Within r2SCAN+rVV10, Hf6 K2 P3 Te6 in P-31m is found to have an atomic volume of 26.5 Å³/atom. Within r²SCAN, Li2PtSi3 in P63/mmc is found to have a volumetric mass density of 5.64 g cm⁻³, an E_hull (compound itself excluded from the hull) of -47 meV/atom, a cohesive energy of 4.33 eV/atom and a DOS(EF) of 0.03 per eV per atom. famatinite Cu3SbS4 was studied in r²SCAN, where its formation enthalpy equals -0.31 eV/atom. Experiment gives Cu3SbS4 (I-42m) a formation enthalpy of -248 kJ/mol, or -0.321 eV/atom (powder, 298 K, EMF). A neutral Te-site vacancy in Ag1 As1 Ba2 Li2 Te2 in P63/mmc (Te-rich) was studied in r2SCAN+rVV10, where its E_f equals 4.49 eV. Ba1 La2 O4 in R-3m was studied in r2SCAN+rVV10, where its volumetric mass density equals 6.45 g cm⁻³, its E_hull (compound itself excluded from the hull) equals 15 meV/atom and its cohesive energy equals 6.63 eV/atom. Ag2 Mg7 Sn1 Te10 in P2 was studied in r2SCAN+rVV10, where its B0 equals 39 GPa. Within HSE, SrIr2O6 in P-31m (remark: the magnetic order is undecided) is found to have a largest atomic magnetic moment of 0.80 μ_B and a magnetic polarization J of 0.00 T. B2 RuAl in Pm-3m was studied in r2SCAN, from the Fermi surface, where its mean plasma energy ħω_p equals 8.03 eV. Within r2SCAN+U, monoclinic LiVO3 in C2/c is found to have a formation enthalpy of -2.41 eV/atom. Within optB86b-vdW, beta-SnSe in Cmcm is found to have a volumetric mass density of 6.18 g cm⁻³ and an E_hull (compound itself excluded from the hull) of -82 meV/atom. Experimentally, SnSe (Pnma) has a density of 6.17 g/cm³ (273 K). Within r²SCAN, Hf3 N6 Y2 in C2/m is found to have an elastic shear modulus of 124 GPa and a modulus of elasticity in tension of 305 GPa. B4 Fe3 V1 in Pmm2 was studied in r²SCAN, where its atomic volume equals 8.3 Å³/atom. Within r²SCAN, a (101)-oriented B3 Ir1 Ta1 surface in Cmcm is found to have a surface formation energy of 1.81 J/m2. N3 Y1 Zr2 in I4/mmm was studied in r²SCAN, where its elastic shear modulus equals 159 GPa and its modulus of elasticity in tension equals 386 GPa. Sr12Bi11Cu12CmS36 in Pm was studied in r²SCAN, where its B0 equals 52 GPa. A neutral Al-site vacancy in Al4 N3 Sc6 in Cmcm was studied in r²SCAN, where its change in net spin moment caused by a single vacancy equals 0.00 μ_B. Within r2SCAN+U, Ge1 Ni6 O8 in Fm-3m is found to have a formation enthalpy of -1.39 eV/atom. Within r2SCAN+rVV10, Li1 Mg1 Sc1 Te3 in P-31m is found to have a B0 of 47 GPa. dicalcium germanide in Pnma was studied in r²SCAN, where its atomic volume equals 27.8 Å³/atom. In experiments on Ca2Ge (P63mc), the volume is 31.39 Å³/atom (diffraction). The (101) surface of Ti2GeSe in Pmma was studied in r2SCAN+rVV10, where its surface formation energy equals 1.54 J/m2. Cd1 Mg1 Te2 in I-42d was studied in r²SCAN, where its atomic volume equals 34.5 Å³/atom. Gd1 Rh3 in R-3m was studied in r²SCAN, where its magnetization M equals 1.72 μB/atom. Within HSE, TaO2F in P3121 is found to have a calculated Eg of 4.69 eV. In the lab, TaO2F (perovskite-type with empty A site, Pm-3m) shows a band gap of 4.1 eV (powder, diffuse reflectance). Al1 B4 Ta1 in P6/mmm was studied in r²SCAN, where its B0 equals 239 GPa. LiSr2Co8Al6Si2 in P4/mmm was studied in r²SCAN, where its largest atomic magnetic moment equals 0.53 μ_B, its magnetic polarization J equals 0.00 T, its Fermi-level spin polarization magnitude equals 0.00 % and its energetic preference for ferromagnetism over the lowest-lying alternative ordering equals -6 meV per magnetic atom. Within r²SCAN, a (0001)-oriented C3 N2 Sr1 Zr4 surface in R-3m is found to have a surface formation energy of 1.52 J/m2. Within r²SCAN, a neutral Ga vacancy in LiHfRh4Ga2 in P4/mmm is found to have a change in net spin moment caused by a single vacancy of 0.00 μ_B. Within HSE, Na2 O4 Ti1 Zn1 in Pc is found to have a calculated Eg (direct) of 5.40 eV. Within r²SCAN, Ta6Ni11CuHg2 in P4mm (remark: the magnetic order is undecided) is found to have a largest atomic magnetic moment of 0.14 μ_B, a magnetic polarization J of 0.02 T and a Fermi-level spin polarization magnitude of 3 %. Within r²SCAN, a (0001)-oriented CoSn-type PtTl surface is found to have a surface formation energy of 0.57 J/m2. Al2 Co1 Os1 in Fm-3m was studied in r²SCAN, where its B0 equals 195 GPa. Within r²SCAN, Ruddlesden–Popper K2La2Ti3O10 is found to have a volumetric mass density of 4.89 g cm⁻³, an E_hull (compound itself excluded from the hull) of -5 meV/atom and a cohesive energy of 6.38 eV/atom.